Computed values

crystal & symmetry & observed & theory & cell volume per atom [Å³/atom] \\
\hline
Rb2AgGdCl6 & Fm-3m & - & r2SCAN+rVV10 & 30 \\
ScNi2Cu & P4/mmm & - & r2SCAN & 13 \\
MgPd$_3$Ga$_2$ & P-3m1 & - & r2SCAN & 15 \\
monoclinic lithium hexafluorogallate & - & volume 10.22 Å³/atom (293 K, diffraction) & r2SCAN & 10 \\
Sc5Mg3 & Cmmm & - & r2SCAN & 24 \\
RbPbIrBr$_6$ & P-31c & - & r2SCAN+rVV10 & 35 \\
CaYPt$_{10}$ & Pmmm & - & r2SCAN & 18 \\
PbAl4O7 & Pmn21 & - & r2SCAN & 14 \\
TlAcSeS & R3m & - & r2SCAN+rVV10 & 32 \\
CsTbGeS$_4$ & P2$_1$ & - & r2SCAN+rVV10 & 27 \\
NiAuIn$_2$ & P-3m1 & - & r2SCAN & 20 \\
C12H20Ge2O2 & P21/c & - & r2SCAN+rVV10 & 10 \\
YHfAu4 & P4/mmm & - & r2SCAN & 19 \\
Ca$_3$GaSn$_3$ & C2/m & - & r2SCAN & 28 \\
Sr$_2$InBiP & P2$_1$/m & - & r2SCAN+rVV10 & 33 \\
C$_6$H$_{22}$N$_4$OS$_3$Sn & P-1 & - & r2SCAN+rVV10 & 10 \\
ordered Sn$_{1.5}$Ge$_{0.5}$S$_3$ & P2$_1$/m & - & r2SCAN+rVV10 & 24 \\
La3Au4Si4 & Immm & - & r2SCAN & 21 \\
Ca$_2$YHfAs$_4$ & P2/m & - & r2SCAN & 24 \\
Zr$_2$Ti$_3$Bi$_2$ & C2/m & - & r2SCAN & 22 \\
NaYB$_{12}$ & Fm-3m & - & r2SCAN & 10 \\
La$_5$Mg$_4$Al$_4$ & I4/m & - & r2SCAN & 28 \\
MgIrCuGa & F-43m & - & r2SCAN & 14 \\
antiperovskite Mg$_3$BiN & - & - & r2SCAN & 17 \\
C$_{24}$H$_{10}$Cr$_2$F$_4$O$_{10}$P$_2$ & P-1 & - & r2SCAN+rVV10 & 12 \\
MgCm$_2$VO$_6$ & C2/m & - & r2SCAN+U & 12 \\
Sc$_3$PtAu$_2$In$_3$ & P-62m & - & r2SCAN & 20 \\
Sr$_2$Pt$_4$GeSb$_3$ & P-4m2 & - & r2SCAN & 22 \\
ordered CsBa$_{0.5}$Ca$_{0.5}$Br$_3$ & Pmmn & - & r2SCAN+rVV10 & 42 \\
Ba$_2$Pt(OH)$_8$ & Pbca & - & r2SCAN & 10 \\
SnSb$_3$As & Cc & - & r2SCAN+rVV10 & 31 \\
Sr2SnS4 & P21/c & Sr2SnS4 (Ama2): volume 26.61 Å³/atom (diffraction) & r2SCAN+rVV10 & 26 \\